| formula | symmetry | lab value | theory | remark | calculated E_gap [eV] |
|---|---|---|---|---|---|
| Ag2In2GeS6 | Cc, monoclinic | optical gap 1.96 eV (single crystal, 300 K) | HSE06 | - | 2.02 |
| ordered AgInTe0.5Se1.5 | C2, monoclinic | - | HSE06 | - | 0.94 |
| CdBeS2 | I-42d, tetragonal | - | HSE06 | - | 3.55 |
| β-lithium arsenate | - | - | r²SCANh | - | 6.29 |
| Hf3ZrO8 | I-42m | - | DD-r²SCANH with spin-orbit coupling | - | 6.93 |
| TmAgTe2 | P-42_1m, tetragonal | - | HSE06 | 4f levels left out | 1.42 |
| MgTiN2 | R-3m | - | HSE06 | - | 1.29 |
| NaZn2GaTe4 | I-4 | - | HSE06 | - | 1.49 |
| pyrochlore Lu2V2O7 | - | - | HSE06 | - | 2.06 |
| chalcopyrite lithium indium diselenide | - | LiInSe2 (Pna21): band gap 2.86 eV | HSE06 | - | 2.61 |
| MgZn3O4 | Cm | MgZn3O4 (alloy, P63mc): band gap 3.83 eV (film, optical absorption) | DD-RSH-CAM with spin-orbit coupling | - | 4.76 |
| Sc2PbP | R-3m, rhombohedral | - | r2SCAN | - | 0.00 |
| YV3O9 | P2_1/m, monoclinic | - | HSE06 | - | 4.28 |
| LiNb2O5 | Cmcm, orthorhombic | - | r²SCANh | - | 0.66 |
| SiNCl | Pca2_1, orthorhombic | - | GW (G₀W₀@r²SCAN) | - | 8.27 |
| In2C4As2N2H16Se7 | C2/c, monoclinic | - | HSE06 | - | 3.11 |
| Cu2CdIn2Se5 | Cm | - | HSE06 | - | 0.61 |
| RbCuMnS2 | I-4m2, tetragonal | - | HSE06 | - | 3.00 |
| CaB2C6 | P6/mmm, hexagonal | - | HSE06 | - | 0.00 |
| LiFe6Ge6 | P6/mmm | - | r2SCAN | - | 0.00 |
| ZnZrNb2O8 | C2/c, monoclinic | - | HSE06 | - | 4.93 |
| AgInGeSe4 | I-4, tetragonal | AgInGeSe4 (tetragonal): band gap 1.58 eV | HSE06 with spin-orbit coupling | - | 1.76 |
| Fe8In2Sn | C2/m | - | r2SCAN | - | 0.00 |
| CdBeSe2 | I-42d | - | DD-r²SCANH with spin-orbit coupling | - | 3.17 |
| Mn3Fe8Si5 | Pm-3m, cubic | - | r2SCAN | - | 0.00 |
| Cs2Cd2S3 | C2/m, monoclinic | - | r²SCAN+rVV10 | - | 1.84 |
| Ca4YO(BO3)3 (yttrium calcium oxyborate) | Cm, monoclinic | - | HSE06 | - | 6.25 |
| TlCdF3 (thallium cadmium fluoride) | Pm-3m, cubic | - | HSE06 | - | 5.43 |
| In4GeS4 | Pa-3, cubic | - | HSE06 | - | 2.09 |
| urea (CH4ON2) | - | optical gap 6.18 eV (optical data) | r²SCAN+rVV10 | - | 5.50 |
| CsLuCdTe3 | Cmcm | - | G0W0 with spin-orbit coupling | - | 2.57 |
| SrAl2O4 | P21 | optical gap 6.5 eV (onset of fundamental absorption in VUV spectra) | DD-r²SCANH with spin-orbit coupling | - | 8.08 |